Simulation summary

compound & symmetry & system & expt. & theory & remark & ΔH$_{f}$ [eV/atom] \\
\hline
rock-salt caesium chloride & Fm$\bar{3}$m & - & CsCl (Pm-3m): formation enthalpy -443.1 kJ/mol (298.15 K, evaluated thermochemical data) & DFT-PBEsol & - & -2.03 \\
Mg$_{3}$AsP & Cmme & - & - & PW91 & - & -0.52 \\
ordered W$_{0.5}$Mo$_{0.5}$S$_{2}$ & Cm & isolated sheet, 1 layer thick & - & PBE+D3(BJ) & - & -0.88 \\
HfOS (hafnium oxysulfide) & P2$_{1}$3 & - & - & DFT-PBEsol & - & -2.67 \\
AuTlI4 & P21/c & - & - & TPSS & doubtful: it includes the strain energy of another functional's geometry & -0.29 \\
3R-MoTe2 & R3m & sheet, 1 layer & - & PBE+D2 & - & -0.12 \\
Cd$_{3}$S$_{2}$Se & Imm2 & - & - & DFT (r2SCAN) & - & -0.78 \\
LaLi₄Rb & P6/mmm, No. 191 & - & - & PET-OMat-S (machine-learned potential) & - & 0.22 \\
HfSSe & P3m1 & - & - & DFT (r2SCAN) & doubtful: it includes the strain energy of another functional's geometry & -1.68 \\
Ca$_{6}$SiGeN$_{2}$ & Fm$\bar{3}$m & - & - & DFT-PBEsol & - & -0.76 \\
K$_{2}$TaBiO$_{6}$ & Fm$\bar{3}$m & - & - & DFT-PBE & - & -1.87 \\
ordered Sn$_{0.25}$Si$_{0.75}$ & R3m & - & - & MACE-MPA-0 (machine-learned potential) & - & 0.12 \\
ScInN2 & I41/amd & - & - & revTPSS & doubtful: it includes the strain energy of another functional's geometry & -0.85 \\
thiospinel CuTi2S4 & Fd-3m & - & - & DFT (r2SCAN) & - & -1.39 \\
TiMo$_{2}$NiGe$_{8}$ & Pm & - & - & vdW-DF & - & 0.03 \\
Zn3P2 & Ia-3 & - & Zn3P2 (tetragonal, P42/nmc): formation enthalpy -39.5 kcal/mol (298 K, from red phosphorus) & DFT-PBEsol & - & -0.14 \\
ordered Ga$_{0.2}$Al$_{0.8}$As & R3m & - & - & DFT-PBE & - & -0.46 \\
α-tungsten monocarbide & - & - & formation enthalpy -9.67 kcal/mol (α, 298.15 K) & DFT-PBE & - & -0.22 \\
Ag$_{5}$CuSn$_{6}$ & R$\bar{3}$ & - & - & LAK & doubtful: it includes the strain energy of another functional's geometry & 0.26 \\
BaSrTiNbO$_{6}$ & F$\bar{4}$3m & - & - & DFT-PBE & - & -2.95 \\
In4Sb3P & P-43m & - & - & PET-OMAD-S (machine-learned potential) & - & -0.08 \\
MnAs (manganese monoarsenide) & Pnma & - & MnAs (P63/mmc): formation enthalpy -56.9 kJ/mol & DFT-PBE & doubtful: it includes the strain energy of another functional's geometry & -0.27 \\
GaAl$_{2}$Sb$_{3}$ & Imm2 & - & - & SevenNet-0+D3(BJ) (machine-learned potential) & - & -0.10 \\
BaSr$_{2}$Pt$_{3}$Sb$_{3}$ & R32 & - & - & PET-MAD-S 1.6 (machine-learned potential) & - & -1.08 \\